{"compound": "A15 Mo3Ga", "space_group": "Pm-3n", "system": "neutral Mo-on-Ga antisite, 32-atom cell", "method": "DFT-PBE", "average displacement of first-nearest-neighbor atoms away from the defect site [angstrom]": 0.012, "largest displacement of a host atom [angstrom]": 0.025}
{"compound": "HfSeTe", "system": "S_{Se} center in a sheet, 1 of 12 replaced", "method": "BLYP", "remark": "doubtful", "work function Φ [eV]": 4.41}
{"compound": "B2 RuAl", "space_group": "Pm-3m, No. 221", "system": "(110)-oriented surface, 12.6 Å slab", "method": "DFT-PBEsol", "electronic DOS in a window of about ±0.2 eV centered on the Fermi energy [states/eV per atom]": 0.920}
{"compound": "Li2Mg4CoAu", "space_group": "R-3m, No. 166", "system": "(11-20)-oriented surface, 11.3 Å slab", "method": "rev-vdW-DF2", "electronic DOS in a window of about ±0.2 eV centered on the Fermi energy [states/eV per atom]": 0.555}
{"compound": "BaSrTiSnO6", "space_group": "F-43m, No. 216", "system": "La_{Ba} center, 1 of 4 replaced", "method": "DFT-PBEsol", "net spin magnetization integrated over the cell [μB]": 1, "largest atomic spin magnetic moment [μB]": 0.218}
{"compound": "BiSbSe2Te", "system": "2D sheet", "method": "DFT-PBEsol", "valence band maximum below the vacuum level [eV]": 5.70}
{"compound": "MoCo", "space_group": "P4/mmm, No. 123", "system": "(101)-oriented surface, 12.8 Å slab", "method": "DFT-r2SCAN", "remark": "doubtful: it includes the strain energy of another functional's geometry", "specific surface energy [J/m²]": 2.84}
{"compound": "ScHf3", "space_group": "P63/mmc, No. 194", "system": "(0001)-oriented surface, 7.6 Å slab", "method": "revPBE", "electronic DOS in a window of about ±0.2 eV centered on the Fermi energy [states/eV per atom]": 1.878}
{"compound": "ordered Mg0.5Zn0.5O", "space_group": "P3m1, No. 156", "system": "(11-20)-oriented surface, 9.9 Å slab", "method": "PBE+D3", "conduction band minimum below the vacuum level [eV]": 3.36}
{"compound": "ordered LiCl0.75Br0.25", "space_group": "C2/m, No. 12", "system": "(010)-oriented surface, 3.6 Å slab", "method": "DFT-r2SCAN", "calculated bandgap energy [eV]": 5.77}
{"compound": "scotlandite (PbSO3)", "system": "(010)-oriented surface, 8.0 Å slab", "method": "DFT-PBE", "valence band maximum below the vacuum level [eV]": 5.91}
{"compound": "ordered W0.5Mo0.5Te2", "space_group": "Cm, No. 8", "method": "PBE+D3(BJ)", "cell parameter a [angstrom]": 13.83, "length of lattice vector b [angstrom]": 3.499, "lattice constant c [angstrom]": 6.062, "volumetric mass density [g/cm^3]": 9.043, "mean nearest-neighbor separation [angstrom]": 2.712, "∠(a, c) of the conventional cell [°]": 98.41}
{"compound": "ordered W0.5Mo0.5", "space_group": "Cmmm, No. 65", "system": "(010)-oriented surface, 4.5 Å slab", "method": "DFT-PBE", "calculated bandgap energy [eV]": 0.00}
{"compound": "wolframite InTaO4", "space_group": "P2/c, No. 13", "method": "DFT-PBE", "cell parameter a [angstrom]": 4.887, "length of lattice vector b [angstrom]": 5.881, "lattice constant c [angstrom]": 5.226, "measured": "a = 4.832 Å (powder XRD, on the paper's own axes)"}
{"compound": "YAl2N3", "space_group": "P-3m1, No. 164", "method": "DFT-PBE", "cell parameter a [angstrom]": 3.106, "lattice constant c [angstrom]": 7.553}
{"compound": "MgIn2S4", "space_group": "Fd-3m, No. 227", "method": "SevenNet-0 (machine-learned potential)", "ΔEf [eV atom⁻¹]": -0.79}